Calculated properties

Ta3WO8 in Immm, at 20 GPa by r2SCAN meta-GGA => calculated Eg 0.0 eV
thortveitite-type Cd2As2O7 in C2/m by HSE06@PBE => calculated Eg 3.2 eV
anatase TiO2 in I41/amd by GFN1-xTB (tight binding) => calculated Eg 1.7 eV [experiment: band gap 3.2 eV (anatase)]
In4GaAs5 in R3m, on the lattice of In4GaSb5 by HSE06 hybrid DFT => calculated Eg 0.0 eV [experiment: In0.8Ga0.2As (alloy, zinc blende, F-43m): band gap 0.51 eV (film, 300 K, photoluminescence)]
S7 Se1 W4 in R3m, (0001) biaxial strain, ε = -1% by PBE+D3(BJ) => calculated Eg 0.9 eV
Al1 Cd2 In1 O5 in P63/mmc by HSE06@PBE => calculated Eg 1.8 eV
β-Lu2Si2O7, lattice parameters set to Sc2Si2O7 values by DFT (PBEsol) => calculated Eg 5.0 eV [experiment: unstrained Lu2Si2O7 (C2/m): optical gap 7.15 eV (10 K, exciton peak in synchrotron VUV luminescence excitation)]
LaAgSTe in P21/c, +1.6% biaxial strain in the (010) plane, other dimensions held by PBE0@PBE => calculated Eg 2.2 eV
InGaAlAs3 in Imm2 by GW (G₀W₀@PBE) => calculated Eg 1.3 eV
C1 Na4 S2 Zn2 in P4/mmm by DFT-LDA => calculated Eg 0.0 eV
K1 N2 O8 Sb1 in R-3, (0001) biaxial strain, ε = +3% by PBEsol0 => calculated Eg 4.2 eV
BaAg2SnS4 in I222, -0.5% biaxial strain in the (001) plane by PBE0@PBE => calculated Eg 2.1 eV [experiment: unstrained BaAg2SnS4 (orthorhombic, I222): band gap 1.88 eV (single crystal)]
VSbO5 in Amm2, +6.75% shear strain between [001] and [010] by HSEsol => calculated Eg 1.9 eV
Mo2SSe3 in P-3m1, P-3m1 order with 20% unlike pairs by DFT (PBE) => calculated Eg 0.5 eV
NiPdGe in P4/nmm by DFT-LDA => calculated Eg 0.0 eV
Na1 Nb1 O3 in Pm-3m by WC => calculated Eg 1.6 eV [experiment: band gap 3.29 eV (cubic perovskite)]